Simulation summary

When AuAg3 (P63/mmc) is calculated with PBE, the density of states within about 0.2 eV of the Fermi level is 0.294 states/eV per atom. We ran MACE-MPA-0 (machine-learned potential) on a V_Si[0] center (site 13 of 15) in GeSi15 (P3m1) (48-atom cell, Ge-rich) (remark: doubtful) and found that its defect formation energy is 2.8 eV. We ran r2SCAN on SrCaZn4P4 (C2/m) and found that its mean distance from Ca to its 6 nearest neighbours is 2.985 Å and its mean distance from Sr to its 6 nearest neighbours is 3.015 Å. When the (100) surface plane of tungsten vanadium oxide WVO4 (Cmmm) (10.0 Å film) is calculated with PBE, the mean distance to the nearest neighbour is 1.904 Å, the distance between the film's outermost nuclei is 9.150 Å and the shortest distance between two atoms is 1.770 Å. We ran PBEsol on the (100) surface of SrCu2Ge2 (I4/mmm) (4.2 Å film) and found that its work function is 3.6 eV. We ran PBE on L12 Ir3Hf and found that its lattice constant a is 3.964 Å. Experimentally, Ir3Hf (Pm-3m) has a = 3.933 Å. When the (10-10) surface of TlSe (P63/mmc) (9.0 Å film) is calculated with PBE, the mean distance to the nearest neighbour is 2.937 Å, the distance between the film's outermost nuclei is 6.012 Å and the shortest distance between two atoms is 2.921 Å. We ran HSE06 on the (010) surface plane of Al3PAsSb (Imm2) (8.2 Å film) and found that its ionization energy is 5.4 eV. We ran HSEsol on Zn2PBr (R3m) and found that its computed band gap is 0.7 eV. We ran GFN1-xTB (tight binding) on WMoS2Se2 (Pm) (remark: doubtful: it relaxed to a cell whose proportions differ from the given one's by over 8%) and found that its hole mass (harmonic mean over directions) is 0.853 m_e, its shear modulus (Hill average) is 35.93 GPa, its Young's modulus (Hill average) is 88.60 GPa and its Poisson's ratio (Hill average) is 0.233. When NiCu2Al3 intermetallic (P-3m1) is calculated with optB86b-vdW, the density of states within about 0.2 eV of the Fermi level is 0.207 states/eV per atom. We ran MACE-MPA-0 (machine-learned potential) on GaIn3SbP3 (Amm2) and found that its bulk modulus is 62 GPa. When the (111) surface plane of bcc Fe (Im-3m) (5.7 Å film) is calculated with PBEsol, the density of states within about 0.2 eV of the Fermi level is 1.140 states/eV per atom, the spin polarisation near the Fermi level is -62.00 % and the largest spin moment on one atom is 3.080 μB. When a two-dimensional crystal of Sb6SSe4Te4 (Cm) (1 layer) is calculated with LDA, the computed smallest direct gap is 0.912 eV. We ran PBEsol on the (11-20) surface plane of HgMgSeTe (R3m) (11.1 Å film) and found that its surface energy is 0.3 J/m2. When a thin film exposing the (001) face of Au (about 12 Å thick) is calculated with PBE+SOC, the work function is 4.8 eV. When a V_Bi[0] center (site 2 of 2) in lead bismuth zirconium oxide PbBi2ZrO6 (R3) (30-atom cell) is calculated with LDA (remark: doubtful), the net spin moment of the cell is 0.239 μB and the largest spin moment on one atom is 0.049 μB. When the lanthanum cobalt oxide LaCoO3 (R-3c) is calculated with r2SCAN (remark: doubtful: it includes the strain energy of another functional's geometry), the energy of formation is -2.5 eV/atom. When it is measured, the formation enthalpy is -1232 kJ/mol (powder, 298.15 K, acid solution calorimetry). We ran LDA on a two-dimensional crystal of Sb2Se2Te (R3m) (1 layer) (remark: doubtful) and found that its ionization energy is 5.2 eV. When the (110) surface plane of CoFe intermetallic (Pm-3m) (8.0 Å film) is calculated with LDA, the net moment is 2.2 μB/atom. We ran LDA on the iron gallium nitride Fe3GaN (Pm-3m) (remark: doubtful) and found that its density of states within about 0.4 eV of the Fermi level is 1.250 states/eV per atom. When a two-dimensional crystal of Sc2SeTe2 (R-3m) (1 layer) is calculated with optB86b-vdW, the ionization energy is 5.3 eV. We ran PET-OMAD-S+D3(BJ) (machine-learned potential) on the cesium silver sulfide CsAg3S2 (C2/m) and found that its energy of formation is -0.5 eV/atom. When a Cu_Ni center (next to 4 B, 3 Co and 8 Ni) in cobalt nickel boride CoNi3B2 (Fmm2) (16.7% Cu) is calculated with PBEsol, the density of states within about 0.4 eV of the Fermi level is 0.705 states/eV per atom, the spin polarisation near the Fermi level is -7.49 % and the largest spin moment on one atom is 0.382 μB.